{"formula": "(11-20) ordered In0.5Ga0.5N surface", "sg": "P3m1", "case": "10.1 Å slab", "xc": "GGA-PBEsol", "ionization energy [eV]": 5.44}
{"formula": "ordered BiSbSe1.5Te1.5", "sg": "Pm", "case": "nanosheet, 2L", "xc": "PBE+rVV10L", "remark": "doubtful", "ionization energy [eV]": 4.74}
{"formula": "ZrSnS4", "sg": "P2/m", "case": "nanosheet, layer count 1", "xc": "HSE", "ionization energy [eV]": 7.17}
{"formula": "(110) LiAsSe2 surface", "sg": "C2/m", "case": "21.6 Å slab", "xc": "r²SCAN", "remark": "doubtful: the cells may differ in a second way, such as a distortion that only some of them made, so their differences needn't come from the stated change", "ionization energy [eV]": 5.32}
{"formula": "Ga2TeSe", "case": "sheet", "xc": "GGA-PBEsol", "remark": "doubtful", "ionization energy [eV]": 5.43}
{"formula": "ordered Hf0.5Zr0.5S2", "case": "nanosheet", "xc": "SCAN", "ionization energy [eV]": 6.79}
{"formula": "Al2O3", "case": "film, in (0001) orientation,, ~9 Å thick, outermost Al replaced by Sc", "xc": "HSE", "ionization energy [eV]": 3.88}
{"formula": "ZrS3", "case": "sheet", "xc": "LDA", "ionization energy [eV]": 6.19}
{"formula": "(100) LaSiGeTaO8 surface", "sg": "I-4m2", "case": "3.5 Å slab", "xc": "HSE06@PBE", "ionization energy [eV]": 7.88}
{"formula": "(110) ordered Sn0.5Ge0.5 surface", "sg": "F-43m", "case": "film thickness: 8.6 Å, termination: H", "xc": "GGA-PBE", "ionization energy [eV]": 4.53}
{"formula": "ordered In0.5Ga0.5S0.5Se0.5", "sg": "R3m", "case": "nanosheet, 3L", "xc": "MS2", "ionization energy [eV]": 5.86}
{"formula": "In3P2As", "sg": "Imm2", "case": "(010) surface, 18.9 Å film", "xc": "revTPSS", "ionization energy [eV]": 5.01}
{"formula": "MoSeTe", "sg": "P-3m1", "case": "sheet, 4 layers", "xc": "PBE+D3(BJ)", "ionization energy [eV]": 4.10}
{"formula": "brucite-type CdH2O2", "case": "nanosheet, layer count 1", "xc": "LDA", "ionization energy [eV]": 4.56}
{"formula": "(100) LiC surface", "sg": "Immm", "case": "7.3 Å slab", "xc": "HSE06@PBE", "ionization energy [eV]": 6.88}
{"formula": "delta-GaSe", "case": "nanosheet, 2L", "xc": "r2SCAN+D3(BJ)-ATM", "ionization energy [eV]": 5.72, "lab value": "GaSe (P-6m2): ionisation energy 5.4 eV (ultraviolet photoemission in ultrahigh vacuum)"}